Formula  Space group  Functional  Result  measured
ordered Hg0.5Cd0.5Te  P-4m2, tetragonal  r2SCAN+rVV10  enthalpy of formation -0.3 eV atom⁻¹  -
CsLaTa2O7  P4/mmm, tetragonal  r2SCANh  computed minimum vertical gap between the valence and conduction bands 3.87 eV; volumetric mass density 7.19 g/cc; energy above the convex hull of competing phases -1 meV per atom  -
BiInSe3  R3m, rhombohedral  vdW-DF3-opt2  cell volume per atom 27 Å³ per atom  -
RbLiZrF6  Cmcm, orthorhombic  r²SCAN  enthalpy of formation -3.6 eV atom⁻¹  -
CdPd3O4  Pm-3n, cubic  GGA-PBE  enthalpy of formation -0.6 eV atom⁻¹  -
PdTa2S6  C2/m, monoclinic  GGA-PBEsol  computed band-gap energy 0.0 eV  PdTa2S6 (C2/m): band gap 0.82 eV (nanostructure, 3 layers)
GdFeNi5Si4  Amm2, orthorhombic  r²SCAN  largest site-resolved magnetic moment 7.07 μB; μ_0M 0.00 T; absolute value of the spin polarization at E_F 0.0 %; energy of the lowest non-ferromagnetic order relative to the ferromagnetic state -26 meV per magnetic atom  -
LiLuF4  I4_1/a, tetragonal  GGA-PBEsol  cell volume per atom 11 Å³ per atom  -
MgCm2TiO6  R-3  r²SCAN  cell volume per atom 12 Å³ per atom  -
La2CdO2Se2  P42/nmc  r2SCAN+rVV10  O-p weight at the VB edge 7 %  -
PbSnS2  Pmn21  HSE  computed band-gap energy 1.6 eV  PbSnS2 (Pnma): optical gap 1.05 eV
Ba4CuO5  Cmcm, orthorhombic  r2SCAN+rVV10  magnetization M 0.0 μB/atom  -
LiCaAs  P63/mmc  r²SCAN  computed band-gap energy 1.4 eV  -
PaMnH7  Amm2, orthorhombic  the learned potential PET-OMATPES, at its own relaxed structure and not DFT's  MLIP-relaxed volume 7.15 Å³ per atom; formation energy from a machine learning potential at its own optimized geometries -0.171 eV atom⁻¹; ML-potential decomposition energy (negative if stable, all structures relaxed with the same potential) 79 meV per atom  -
Sc2GeF8  P4/nmm, tetragonal  r2SCAN+rVV10  cell volume per atom 16 Å³ per atom  -
ThFeC  P42/mmc  r²SCAN  largest site-resolved magnetic moment 2.00 μB; absolute value of the spin polarization at E_F 0.0 %  -